compound & symmetry & system & theory & remark & result & lab value \\
\hline
KGdTe4 & P4/nbm & - & r²SCANh & - & highest spin magnetic moment among all atomic sites 7.114 μ_B & - \\
Fe6PtNi & Fm-3m & - & EAM (force field) & - & shear modulus (VRH average) 38.17 GPa; polycrystalline Young's modulus (Hill) 104.9 GPa; elastic stiffness coefficient c11 234.5 GPa; elastic stiffness coefficient c12 52.42 GPa; elastic stiffness coefficient c13 133.6 GPa; elastic stiffness coefficient c33 149.0 GPa & - \\
ordered Ti2Sn0.5Si0.5N & P-6m2, No. 187 & - & GGA-PBEsol & - & elastic stiffness coefficient c33 306.8 GPa; elastic stiffness coefficient c44 124.7 GPa; Poisson's ratio (Hill) 0.271; longitudinal sound speed in the polycrystalline material 7.130 km/s; aggregate shear-wave velocity V_S 3.995 km/s; Debye temperature from elastic constants 562.5 K & - \\
CuRb2Cs3SbP & R3m, No. 160 & - & revTPSS & - & directionally averaged hole effective mass (harmonic mean) 1.140 m_e & - \\
Cd2ZnBe2SSe4 & Cm, No. 8 & ordered Cm structure with 67% unlike-atom pairs & PET-MAD-S 1.6 (machine-learned potential) & - & configurational energy relative to the ordered Cm structure containing 42% unlike pairs -5.434 meV/atom & - \\
hexagonal Mn5Ge3 & P63/mcm & +2.4% biaxial strain in the (0001) plane & GGA-PBEsol & - & atomic volume 13.6 A^3/atom & - \\
Cu3Lu3SeS5 & P31m, No. 157 & - & HSE & - & formation energy from the elements -1.54 eV per atom & - \\
La2Fe17 & R-3m & -2% biaxial strain in the (0001) plane & PBEsol+DMFT & - & largest persistent d-electron local moment in the paramagnet 1.299 μ_B; largest instantaneous d-shell moment m_inst 2.179 μ_B; quasiparticle mass enhancement factor m*/m_b 2.731 & - \\
alpha-tetrathiafulvalene (C6H4S4) & P2_1/c, No. 14 & ε_biax = +1.5% in the (001) plane & rVV10 & - & atomic volume 13.8 A^3/atom & unstrained C6H4S4 (P21/c): volume 13.85 Å³/atom (98 K, diffraction) \\
Al7P2As3Sb2 & R3m, No. 160 & - & PET-MAD-S 1.6+D3(BJ) (machine-learned potential) & - & K_0 67 GPa & - \\
NiTiSc & Pnma, No. 62 & - & SevenNet-l3i5 (machine-learned potential) & doubtful: it relaxed to a cell whose proportions differ from the given one's by over 8% & lowest zone-centre optic mode frequency (negative when imaginary) 94.75 cm^-1 & - \\
Mg2Au2Ga & Immm & - & r²SCAN & - & atomic volume 18.7 A^3/atom & - \\
MnS & P63mc & - & DFT-LDA & not the ground state & magnetic moment 2.46 μ_B/atom & - \\
bismuth selenide & P-3m1, No. 164 & - & PBEsol+D3(BJ) & - & formation energy from the elements -0.38 eV per atom & Bi2Se3 (R-3m): formation enthalpy -33.45 kcal/mol (298 K, thermochemical measurement) \\
Bi4As2Se3 & P-3m1, No. 164 & - & LDA (VWN) & - & theoretical band-gap energy 0.28 eV & - \\
Sr2UCdO6 & Fm-3m & - & r²SCAN & - & formation energy from the elements -2.84 eV per atom & - \\